First-principles data

crystal & space group & case & functional & remark & calculated band gap [eV] & experiment \\
\hline
tetragonal MgTi2Pt2 (100) & #127 & 3.8 Å film & HSE06 & - & 0.00 & - \\
BaRu2As2 & - & thin (101)-oriented layer, about 8 Å thick (on the ordered crystal's own axes), with Bi for the outermost As & r2SCAN & - & 0.00 & - \\
tetragonal Rh8Pd (100) & #139 & 8.0 Å film & r2SCAN & - & 0.00 & - \\
ScHf5C6 & - & thin (010)-oriented layer, about 10 Å thick ({110} on the underlying cubic axes), with Zr for the outermost Hf & r2SCAN & - & 0.00 & - \\
NbMo2Al8 & - & (100) film, about 14 Å thick (on the ordered crystal's own axes), with Ti for the outermost Al & HSE06 & - & 0.00 & - \\
tetragonal Pt4Au (100) & #87 & 9.4 Å film & r2SCAN & - & 0.00 & - \\
monoclinic Ba2ZnNAs (010) & #11 & 8.3 Å film & HISS & - & 1.53 & - \\
orthorhombic CuBiS2 (100) & #43 & 3.8 Å film & HSE06 & - & 2.20 & bulk CuBiS2 (Pnma): band gap = 1.65 eV \\
Ba2CaWO6 & Fm-3m & (110) surface, 11.8 Å film & HSE06 & - & 3.97 & bulk Ba2CaWO6 (I4/m): band gap = 3.6 eV (powder, diffuse reflectance) \\
monoclinic Ta4Nb4Cr12CoNi3 & #12 & - & HSE06 & - & 0.00 & - \\
orthorhombic ZnSiO3 & #72 & - & PBEsol0 & doubtful: the cells may differ in a second way, such as a distortion that only some of them made, so their differences needn't come from the stated change & 6.05 & - \\
orthorhombic ZrPdGe (001) & #62 & 3.8 Å film & HSE06 & - & 0.00 & - \\
triclinic ordered Al0.75Ga0.25P0.25As0.5Sb0.25 & #1 & - & evGW@r2SCAN & - & 1.79 & - \\
hexagonal Mg2NiSi (10-10) & #194 & 3.5 Å film & HSE06 & - & 0.00 & - \\
orthorhombic LaAl2Si2 & #69 & - & mBEEF & - & 0.00 & - \\
K2PbSn2Se4 & C2/m & - & LDA & - & 0.61 & - \\
rhombohedral ordered In0.2Ga0.2Al0.6P (11-20) & #160 & 5.9 Å film & r2SCAN & - & 0.81 & - \\
orthorhombic CaMgPd (100) & #62 & 14.5 Å film & HSE06 & - & 0.00 & - \\
MgRh3In2 & P-3m1 & (11-20) surface, 8.9 Å film & HSE06 & - & 0.00 & - \\
TeSe2 & C2/m & sheet, 1 layer & evGW0@r2SCAN & - & 2.76 & - \\
AuCoF6 & P-1 & sheet, 1 layer & PBEsol+SOC & - & 0.56 & - \\
tetragonal LaPdMnGe2 & #119 & - & r2SCAN & - & 0.00 & - \\
tetragonal Y4SiAs2Se (100) & #119 & 14.3 Å film & HSE06 & - & 0.00 & - \\
orthorhombic K2Ag2GeSe4 & #70 & - & HSE06 & - & 2.09 & K2Ag2GeSe4 (orthorhombic): band gap = 2.0 eV \\
monoclinic V3WCr (001) & #12 & 11.7 Å film & HSE06 & - & 0.00 & - \\
Sc3RuGa2Al3 & P-62m & (10-10) surface, 22.9 Å film & r2SCAN & - & 0.00 & - \\
Pb3Sn2SeTe4 & Imm2 & (100) surface, 8.9 Å film & PBEsol & - & 0.45 & - \\
tetragonal NbSn2 (101) & #140 & 10.8 Å film & optPBE-vdW & - & 0.00 & bulk NbSn2 (Fddd): band gap = 0 eV (a metal, no gap) \\
In2Al3GaP4As2 & C2 & - & PBEsol & - & 1.29 & - \\
Pd3CuGa2 & P4/mmm & (110) surface, 4.4 Å film & r2SCAN+SOC & - & 0.00 & - \\
tetragonal Ba2Au (100) & #140 & 3.9 Å film & HSE06 & - & 0.00 & - \\
orthorhombic CrCo & #51 & - & PBEsol+DMFT & - & 0.00 & - \\